Computed values

## rhombohedral Al3O3(PO4) (No. 160)
DFT-PBE results
volume: 10 Å³ per atom

## rhombohedral Sc6NpO12 (No. 148)
DFT-r2SCAN results
volume: 12 Å³ per atom

## tetragonal BeIn2Te4 (No. 121)
DFT-PBE results
volume: 38 Å³ per atom

## triclinic Na3BiO3 (No. 2)
DFT-PBE results
volume: 18 Å³ per atom

## rhombohedral FeCrO2 (No. 166)
r²SCAN+U results
volume: 11 Å³ per atom

## Co5Ga3 (Pbam)
DFT-r2SCAN results
volume: 12 Å³ per atom

## LiCoO2 (P21/m), no spin
DFT-r2SCAN results
volume: 8 Å³ per atom
experimental value: LiCoO2 (R-3m): volume 8.04 Å³/atom (298 K, diffraction)

## trigonal Cs2ThF6 (No. 164)
DFT-HSE06 results
volume: 23 Å³ per atom

## monoclinic KLa2NiO5 (No. 14)
r²SCAN+U results
volume: 15 Å³ per atom

## triclinic SrGe2O5 (No. 2)
DFT-HSE06 results
volume: 12 Å³ per atom

## trigonal Bi2Ge2PoTe4 (No. 156)
r²SCAN+D4 results
volume: 32 Å³ per atom

## kesterite Cu2ZnGeS4 (I-4)
DFT-HSE06 results
volume: 19 Å³ per atom